Q: What does PET-OMat-S (machine-learned potential) give for VGeSi (space group P4/nmm)?
A: The Hill-averaged shear modulus G_H is 96.58 GPa, the VRH Young's modulus is 236.7 GPa, the single-crystal elastic constant C11 is 214.8 GPa, the single-crystal elastic constant C12 is 151.6 GPa, the single-crystal elastic constant C13 is 81.05 GPa and the single-crystal elastic constant C33 is 238.7 GPa.

Task: estimate the PBEsol result for indium nitride (+1% uniaxial deformation along [0001]).
Answer: Hill-averaged shear modulus G_H 54.01 GPa, VRH Young's modulus 142.6 GPa, single-crystal elastic constant C11 211.4 GPa, single-crystal elastic constant C12 103.5 GPa, single-crystal elastic constant C13 83.87 GPa and single-crystal elastic constant C33 225.2 GPa
In experiments on InN (P63mc), the C11 is 225 GPa (film, grazing-incidence inelastic x-ray scattering), the C13 is 108 GPa (film, grazing-incidence inelastic x-ray scattering) and the C33 is 265 GPa (film, grazing-incidence inelastic x-ray scattering). In experiments on unstrained InN (wurtzite, P63mc), the C12 is 104 GPa (300 K).

Q: What does PET-OMat-S (machine-learned potential) give for IrRhAl2 (space group P4/mmm) (1 + 1 superlattice)?
A: The Hill-averaged shear modulus G_H is 100.0 GPa, the VRH Young's modulus is 258.6 GPa, the Poisson's ratio (Hill) is 0.293, the longitudinal sound speed in the polycrystalline material is 5.658 km s⁻¹, the polycrystalline shear wave velocity is 3.063 km s⁻¹ and the elastic-constant Debye temperature T_D is 426.4 K.

Q: What does PET-OMAD-S (machine-learned potential) give for rubidium fluoride (space group Fm-3m) (constrained to the CsF lattice)?
A: The Hill-averaged shear modulus G_H is 9.00 GPa, the VRH Young's modulus is 22.12 GPa, the single-crystal elastic constant C11 is 20.65 GPa, the single-crystal elastic constant C12 is 10.02 GPa, the single-crystal elastic constant C44 is 12.82 GPa and the Poisson's ratio (Hill) is 0.228.
In the lab, unstrained RbF (Fm-3m) shows a C12 of 13.95 GPa (300 K) and a Poisson's ratio of 0.276 (298.15 K). In the lab, unstrained RbF (NaCl structure, Fm-3m) shows a Young's modulus of 33.35 GPa (polycrystal, 298 K, Voigt-Reuss-Hill average of single-crystal constants, from single-crystal elastic constants) and a C11 of 55.25 GPa (single crystal, 298 K, adiabatic, ultrasonic). In the lab, unstrained RbF (rock salt, Fm-3m) shows a shear modulus of 12.74 GPa (single crystal, 300 K, Hill average from single-crystal constants, ultrasonic pulse). In the lab, unstrained RbF (rocksalt, Fm-3m) shows a C44 of 9.25 GPa.